| Compound | Symmetry | System | Method | V/N [Å³ per atom] | expt. |
|---|---|---|---|---|---|
| Li4MnSb2 | I4/mcm, no. 140 | - | DFT (PBE) | 19.9 | - |
| AgAu7 | Fm-3m, no. 225 | - | DFT (PBE) | 17.9 | - |
| KScHf2O6 | Amm2, no. 38 | - | DFT (PBEsol) | 13.5 | - |
| In3P2As | P3m1, no. 156 | - | SevenNet-l3i5 (machine-learned potential) | 27.5 | - |
| 8H-carborundum | P63mc, no. 186 | +2% biaxial strain in the (0001) plane | GFN1-xTB (tight binding) | 11.7 | unstrained SiC (8-layer polytype, P63mc): volume 10.34 Å³/atom (diffraction) |
| Zn6S5Se | P-4m2, no. 115 | +3% uniaxial strain along [110] | PET-OMat-S (machine-learned potential) | 20.9 | - |
| LaRu4P12 | Im-3, no. 204 | +0.5% uniaxial strain along [001] | PET-MAD-S 1.6 (machine-learned potential) | 15.7 | - |
| BaMg2Bi2 | P-3m1, no. 164 | -3% biaxial strain in the (0001) plane | PBE+D3(BJ) | 32.0 | unstrained BaMg2Bi2 (P-3m1): volume 33.63 Å³/atom (diffraction) |
| PdCuCo4 | P4/mmm, no. 123 | - | DFT (PBE) | 15.0 | - |
| ordered InP0.5As0.5 | P-4m2, no. 115 | +2.25% biaxial strain in the (001) plane | r2SCAN meta-GGA | 27.6 | - |
| paraelectric lithium metatantalate | - | - | MACE-MPA-0 (machine-learned potential) | 11.0 | LiTaO3 (R3c): volume 10.57 Å³/atom (293 K, diffraction) |
| Te | Pm-3m | -1.2% biaxial strain in the (001) plane | DFT (PBE) | 32.2 | unstrained Te (P3121): volume 33.99 Å³/atom (diffraction) |